Simulation summary

* NiPtGeSi (P21/m), (010)-oriented surface, 5.3 Å thick: PBE work function 4.55 eV
* W4Mo (R-3m), (0001) surface, 13.6 Å film: r²SCAN surface energy 3.82 J/m²
* fcc Co: LDA density of states within about 0.4 eV of the Fermi level 1.295 states/eV per atom, spin polarisation near the Fermi level -38.09 %, largest spin moment on one atom 1.571 μB, shear modulus (Hill average) 122.7 GPa, Young's modulus (Hill average) 319.9 GPa, elastic constant C11 370.0 GPa [lab value: Young's modulus 199.7 GPa (β (fcc), 298 K), C11 225 GPa (298 K); Co (P63/mmc): shear modulus 79 GPa; Co (cubic close-packed (fcc), nanocrystalline, Fm-3m): ordered moment 1.8 μB (film, 21.6 nm, for Co, 300 K, SQUID magnetometry)]
* Ti2ZrHfS8 (Pm), Bi atom occupying a Ti lattice site (Bi_Ti) (site 1 of 2), 1-in-4 replacement: PET-OMat-S (machine-learned potential) (remark: doubtful: it relaxed to a cell whose proportions differ from the given one's by over 8%) substitution energy 3.41 eV